Formula, Symmetry, Case, Functional, Remark, Highest Γ-point phonon frequency [1/cm], experiment
GePb8C, R3m, -, r2SCAN, without LO-TO splitting, 442, -
SnPd2Hf, "Fm-3m, cubic", at the lattice parameters of LiPd2Sn, r2SCAN, without LO-TO splitting, 190, -
ordered Si0.75Ge0.25O2, "Pmmm, orthorhombic", -, PBEsol, without LO-TO splitting, 912, -
Mo3NiSe8, "R-3, rhombohedral", -, PBEsol, without LO-TO splitting, 238, -
sodium peroxide (NaO), "Cmce, orthorhombic", -, PBEsol, without LO-TO splitting, 862, "NaO (P-62m): highest zone-centre phonon = 793 cm⁻¹ (powder, Raman spectroscopy)"
Ta2NbAsP2, Amm2, "-3% uniaxial strain along [001], other dimensions held", MACE-MPA-0 (machine-learned potential), without LO-TO splitting, 325, -
Al2Cu2S2TeSe, Cm, -, r2SCAN, without LO-TO splitting, 383, -
InLaFr2I6, "Fm-3m, cubic", -, PBEsol, without LO-TO splitting, 136, -
Ba3GeO5, "P-43m, cubic", -, r2SCAN+D3(BJ)-ATM, without LO-TO splitting, 750, -
Zr2TiMo3N6, P312, -, PBEsol, without LO-TO splitting, 625, -
SnCdLi2Te3Se, "Cm, monoclinic", -, PBEsol, without LO-TO splitting, 366, -
Cd5Mg2STe6, "R3m, rhombohedral", -, PET-MAD-S 1.6 (machine-learned potential), without LO-TO splitting, 359, -
AlFe2Zr2, "Immm, orthorhombic", +1.5% [100] uniaxial strain, HSE12, without LO-TO splitting, 327, -
In3AlAs2Sb2, P3m1, +2% uniaxial strain along [0001], PBEsol, without LO-TO splitting, 318, -
PtSnTiS6, "P3m1, trigonal", -, r2SCAN+D3(BJ), without LO-TO splitting, 381, -
Al3PtRhRu, "Amm2, orthorhombic", -1.5% equibiaxial strain in (001), PBEsol, without LO-TO splitting, 368, -
Fe2TlNaTe4, "C2, monoclinic", -, PBEsol, without LO-TO splitting, 266, -
PtScLaSi2, "I-4m2, tetragonal", -, PET-MAD-S 1.6 (machine-learned potential), without LO-TO splitting, 366, -
Ba4BiAs3O10, P1, -, SevenNet-0+D3(BJ) (machine-learned potential), without LO-TO splitting, 683, -
Ti3La6O2, "I4/mmm, tetragonal", -, PBEsol, without LO-TO splitting, 376, -
ZnTi4, "I4/mmm, tetragonal", +1.2% equibiaxial strain in (100), PBEsol, without LO-TO splitting, 253, -
ordered AlP0.6As0.4, "R3m, rhombohedral", -2.4% equibiaxial strain in (0001), PBEsol, without LO-TO splitting, 472, -
Sn2Ge3C, "P3m1, trigonal", "(10-10)-plane biaxial strain: +2.4%, cell clamped out of plane", PBEsol, without LO-TO splitting, 554, -
Cd3Hg2SeTe4, R3m, -, PET-OMat-S (machine-learned potential), without LO-TO splitting, 168, -
TiNbCN, I-4m2, -, PBEsol, without LO-TO splitting, 639, -
ordered Ga0.5Al0.5N, "R-3m, rhombohedral", pressurized to 3 GPa, PBEsol, without LO-TO splitting, 766, -
AlCa3O, "Pm-3m, cubic", -, SevenNet-0 (machine-learned potential), without LO-TO splitting, 231, -
V3Ge2Sn, Imm2, -, r2SCAN, doubtful; without LO-TO splitting, 314, -
MoTiS4, "R3m, rhombohedral", -1.6% [1-100] uniaxial strain, rVV10, without LO-TO splitting, 426, -
cubic FeBaO3, "Pm-3m, cubic", +1.2% equibiaxial strain in (111), HISS, without LO-TO splitting, 454, -
CsPdI3, C2/m, -, LDA, without LO-TO splitting, 227, -
HfTiAl6, P4/mmm, -, MACE-MPA-0 (machine-learned potential), without LO-TO splitting, 324, -